DFT results

With r²SCAN, we obtain for Ca2Zn3La (P4/mmm) a density of states N(E) averaged over approximately EF ± 0.2 eV of 0.804 states/eV per atom, an isotropically averaged Drude plasma energy of 4.144 eV, a Drude plasma frequency for light polarized in the basal plane of 4.453 eV, an unscreened plasma frequency along c of 3.445 eV, an orientationally averaged ρλ figure of merit of 14.21 10⁻¹⁶ Ω m² and an in-plane ρ0 × λ (⊥ c) of 12.17 10⁻¹⁶ Ω m². Calculations on K4AuHCl2 (P2/m) with r²SCAN yield a calculated lowest direct band-gap energy E_dir of 2.934 eV. Calculations on PbTa2O6 (P4/mmm) with r2SCAN+rVV10 yield a volume of 13.8 A^3/atom. Calculations on ZnInGaHfN4 (Pm) with PET-OMAD-S (machine-learned potential) (remark: without LO-TO splitting) yield a maximum zone-center phonon frequency (no LO-TO splitting) of 710 cm-1. Calculations on zirconium diselenide (ZrSe2) (R-3m) with HSE yield a calculated Eg of 0.89 eV. When ZrSe2 (P-3m1) is measured, the band gap is 1.18 eV. With r²SCAN, we obtain for Ti5Mo3 (P4/mmm) a volume of 16.3 A^3/atom. Calculations on TaNb3Au (Cmmm) with r²SCAN yield an average distance from Nb to its 14 nearest neighbors of 3.042 Å. With GGA-PBEsol, we obtain for Sn3SiO8 (Immm) a shear sound speed (polycrystalline) of 3.764 km s⁻¹ and a θD from elastic constants of 562.5 K. Calculations on Ti4Al3 (P6/mmm) (sheared by +1.5% between the [1-100] and [0001] axes) with r²SCAN (remark: without LO-TO splitting) yield a maximum zone-center phonon frequency (no LO-TO splitting) of 502 cm-1. With PET-OMat-S (machine-learned potential), we obtain for Ag2ZnSiS4 (Pmn2_1) ((001) in-plane biaxial strain of +1%) a volume of 21.6 A^3/atom. With MS0, we obtain for Cu2InScO4 (P2/m) a volume of 13.4 A^3/atom. Calculations on CaMg2Se3 (P-3m1) with GGA-PBEsol yield a θD from elastic constants of 362.4 K. With MS-B86bl, we obtain for Mn2FeIn (F-43m) (same cell size and shape as Mn2FeAl) a net spin moment of 1.74 μB per atom. With LDA+U, we obtain for DyTi2Co2 (I4/mmm) (ε_[100] = +1.5%, uniaxial) a density of states N(E) averaged over approximately EF ± 0.2 eV of 0.845 states/eV per atom, a spin polarisation in the vicinity of the Fermi level of -6.74 % and a largest local spin magnetic moment μ_spin of 5.000 μB. Calculations on NbW6 (R-3m) with MACE-MPA-0 (machine-learned potential) yield a formation energy per atom of -0.04 eV per atom. Calculations on LaWN2 (P4/mmm) with TM yield a density of states N(E) averaged over approximately EF ± 0.2 eV of 0.345 states/eV per atom and an average electron speed at the Fermi level of 6.541 10⁵ m/s. Calculations on LaCoGa5 (P4/mmm) with HSE yield a formation energy per atom of -0.37 eV per atom. Calculations on Co4AsP3SeS3 (R3) with LDA (remark: doubtful: it includes the strain energy of another functional's geometry) yield a formation energy referenced to the R3 phases of Co4P4SeS3 and Co4As4SeS3 of 19.11 meV/atom. With optB86b-vdW, we obtain for MgLa2N2 (I4/mmm) a density of states N(E) averaged over approximately EF ± 0.2 eV of 0.379 states/eV per atom. With r2SCAN-L, we obtain for TiV2Si2C5 (P3m1) (on the lattice of TiNb2Si2C5) a density of states N(E) averaged over approximately EF ± 0.2 eV of 0.527 states/eV per atom. Calculations on Li2AgSn (F-43m) with WC yield a density of states N(E) averaged over approximately EF ± 0.2 eV of 0.261 states/eV per atom and an average electron speed at the Fermi level of 10.20 10⁵ m/s. Calculations on La2AuGe (Amm2) with optB88-vdW yield a formation energy per atom of -0.87 eV per atom. With LDA, we obtain for Cu2Ga2Se2TeS (C2) an electron band mass of 0.06 mₑ. With HSE, we obtain for GaB4N4Sb (Imm2) a calculated Eg of 0.00 eV. Calculations on Co2Ge2STe3 (R3m) with SevenNet-0 (machine-learned potential) yield a VRH shear modulus G of 6.23 GPa, an aggregate Young's modulus Y (VRH) of 17.72 GPa, a C11 of 55.43 GPa, a C12 of 48.89 GPa, a C13 of 24.94 GPa and a C33 of 45.21 GPa. Calculations on HgZn3Se2Te2 (R3m) with Stillinger-Weber (force field) yield a volume of 26.6 A^3/atom. Calculations on ZrSnO4 (Pc) with DD-r2SCANH yield a calculated lowest direct band-gap energy E_dir of 5.826 eV. Calculations on Y3Au2In (P4/mmm) ((100) in-plane biaxial strain of +1%) with HSE yield a density of states N(E) averaged over approximately EF ± 0.2 eV of 0.458 states/eV per atom, a strain energy of 2.322 meV/atom and an average in-plane normal stress (+ tensile, − compressive) of 1.538 GPa. With GLLB-SC, we obtain for BaSr2ZnSi2O8 (P-3m1) ((11-20) in-plane biaxial strain of -1.5%) a calculated Eg of 7.93 eV. Calculations on Rh2CuIn3 (Cmmm) with PET-OMat-S (machine-learned potential) (remark: without LO-TO splitting) yield a maximum zone-center phonon frequency (no LO-TO splitting) of 184 cm-1. Calculations on Mn3ZnC (Pm-3m) with GGA-PBEsol yield a volume of 10.8 A^3/atom. With HSE, we obtain for MgLa2YN (P4/mmm) (same cell size and shape as MgLa2InN) (remark: without LO-TO splitting) a maximum zone-center phonon frequency (no LO-TO splitting) of 366 cm-1.